Compound	Space group	System	Theory	Remark	Result	expt.
Ir2YO6	P-31m	-	HSE06	-	max. atomic spin moment ms 0.759 μB	-
CoO8Cl2	R-3	-	r2SCAN+rVV10	-	max. atomic spin moment ms 2.661 μB	-
Sc5RhIn4	P4/mmm	-	MGGAC	-	max. atomic spin moment ms 0.001 μB	-
La2NiZnO6	C2/m	neutral La vacancy (VLa), 40 atoms/cell	PBEsol	-	max. atomic spin moment ms 0.238 μB	-
Hf2Zr2VS10	P3m1	-	r2SCAN+D3(BJ)	-	max. atomic spin moment ms 1.352 μB	-
KCrS2	P-3m1	-	HSE06+SOC	-	max. atomic spin moment ms 3.094 μB; largest absolute orbital contribution to an atom's magnetic moment 0.031 μB	KCrS2 (R-3m): ordered moment 3.04 μB (for Cr, powder neutron diffraction)
In8Al15GeAs20Sb4	P3m1	-	HSE06	doubtful	max. atomic spin moment ms 0.082 μB	-
Mn4SnO8	C2/m	-	LDA	not the ground state	max. atomic spin moment ms 3.926 μB	-
Ti3CrN4	Pmmm	-	HISS	-	max. atomic spin moment ms 2.423 μB	-
MgMnIn4Se3S5	Cm	-	HSE06	-	max. atomic spin moment ms 4.475 μB	-
RbK2Mn2F7	I4/mmm	Mn-site Ga (GaMn), 1/4 substitution	r2SCAN	not the ground state	max. atomic spin moment ms 4.411 μB	-
Na2SrCoO4	I-4	(100) slab, film thickness 14.2 Å	HISS	-	max. atomic spin moment ms 2.337 μB	-
RbKAuSb	P21/m	neutral K vacancy (VK), 32 atoms/cell	HSE06	doubtful: the result may have an error that comes from the set-up or the analysis	max. atomic spin moment ms 0.134 μB	-
V2O3F3	P1	-	r2SCAN	-	max. atomic spin moment ms 0.504 μB	-
VSiO3	-	slab cut parallel to the (001) plane, thickness ≈ 10 Å, indices referred to the ordered cell, S substituted for the outermost O	HISS	-	max. atomic spin moment ms 2.421 μB	-
Fe2Bi3SbF16	Cm	-	PBEsol	-	max. atomic spin moment ms 3.441 μB; mixing energy relative to FeBi2F8 and FeSb2F8 in the C2/m structure 5.889 meV/atom	-
cadmium thiochromite	I41/amd	-	PBEsol	-	max. atomic spin moment ms 2.880 μB	CdCr2S4 (normal cubic spinel, Fd-3m): ordered moment 3 μB (single crystal, for Cr, 2 K, SQUID magnetometry)
Cr2MnZnF8	C2/m	(100) slab, film thickness 6.8 Å	HSE06	not the ground state	max. atomic spin moment ms 4.333 μB	-
Ba2ZrMnO6	Fm-3m	-	LDA+U	not the ground state	max. atomic spin moment ms 2.913 μB	-
Fe2Pd8Ag	C2/m	(100) surface, 13.2 Å film	HSE06	doubtful: the result may have an error that comes from the set-up or the analysis	max. atomic spin moment ms 3.822 μB	-
LiDySe2	R-3m	(11-20) surface, 4.0 Å film	PBEsol+SOC	-	max. atomic spin moment ms 4.659 μB	-
Ag2Cr2SnS6	C2/m	-	PBEsol	-	max. atomic spin moment ms 2.795 μB; mh* (harmonic average over directions) 2.444 mₑ	-
Ti2CoAl	I4/mmm	neutral Ti-on-Co antisite, 32-atom cell	r2SCAN	doubtful	max. atomic spin moment ms 1.231 μB	-
Ca2MnSnSe4	P2/m	neutral Ca vacancy (VCa) (site 2 of 2), 32 atoms/cell	LDA	-	max. atomic spin moment ms 4.255 μB	-